We ran DFT (r2SCAN) on cesium strontium bromide in Pnma and found that its volume is 41.1 Å³ per atom.
We ran DFT (r2SCAN) on the (012) Zr2Fe2GeSi surface in Pmn2_1 and found that its surface energy is 2.29 J/m².
We ran DFT (r2SCAN) on HoSc3Se in Pbcm (remark: 4f moments left out; the magnetic order is undecided) and found that its net moment is 0.28 μB per atom.
When the (210) surface of Ba2PdH4 in Pnma is calculated with r2SCAN+rVV10, the surface energy is 0.59 J/m².
We ran r2SCAN+U on AgMg11Ni12O24 in Cm and found that its volume is 9.3 Å³ per atom.
When potassium metastannate in Pnma is calculated with derived from HSE06, and from the study of self-trapping (r2SCAN+rVV10, with the carrier's self-interaction removed), the calculated band gap less the depth of the self-trapped hole's level is 2.18 eV.
When pyrochlore Y2Ti2O7 in Fd-3m is calculated with the study of doping limits (r2SCAN, against HSE06's band edges), the p-type doping limit above the valence-band top is 1.56 eV and the n-type doping limit below the conduction-band bottom is 0.43 eV.
When VO[BO2(OH)2] in P-1 is calculated with r2SCAN+U+rVV10, the bulk modulus is 40 GPa.
We ran DFT-PBEsol on TmLu3Al8 in R3m and found that its mean energy of a set of vacancies is 1.78 eV.
When GdMg3N3 in P6_3/mmc is calculated with DFT (r2SCAN), the volume is 13.4 Å³ per atom.
When PdSe in P63/mmc is calculated with DFT (r2SCAN), the net moment is 0.00 μB per atom.
We ran the study of adsorption in HSE06 (starting from r2SCAN+rVV10's structures) on the (110) zinc thioindate surface in I-4 and found that its adsorption energy of H by HSE06 is 0.48 eV.
We ran r2SCAN+rVV10 on Sn2SeS in R3m and found that its calculated band gap is 0.22 eV.
We ran DFT (r2SCAN) on Ba3Sn2O7 in I4/mmm and found that its density is 6.82 g/cm³, its energy above competing phases is -1 meV/atom and its cohesive energy is 5.26 eV/atom.
When Pr5InAs4 in Cmcm is calculated with r2SCAN+rVV10 (remark: 4f levels left out), the calculated band gap is 0.00 eV.
When BaYCuS3 in Cmcm is calculated with hybrid DFT (HSE06), the calculated least direct gap is 2.37 eV.
When NaAlSi2N4 in Pc is calculated with hybrid DFT (HSE06), the calculated least direct gap is 4.99 eV.
We ran r2SCAN+U on Ca7BeMn8Te8O48 in P1 and found that its volume is 12.1 Å³ per atom.
When Bi3AsTe3 in P2_1/m is calculated with HSE06 with spin-orbit coupling, the band gap by HSE06 with spin-orbit coupling is 0.00 eV and the inversion energy by HSE06 (negative if inverted) is 0.35 eV.
When rhodium orthovanadate in C2/m is calculated with r2SCAN+U, the energy of formation is -1.76 eV per atom.
We ran DFT (r2SCAN) on Eu4Hf13N21 in C2/m (remark: the magnetic order is undecided) and found that its net moment is 0.66 μB per atom.
We ran DFT (r2SCAN) on RbInO2 in R-3m and found that its volume is 15.5 Å³ per atom.
We ran r2SCAN+rVV10 on W5N6 in P63/mcm and found that its energy of formation is -0.58 eV per atom.
When fluorite-type MgF2 in Fm-3m is calculated with DFT (r2SCAN), the volume is 9.9 Å³ per atom. Experiment gives MgF2 (P42/mnm) a volume of 10.88 Å³/atom (diffraction).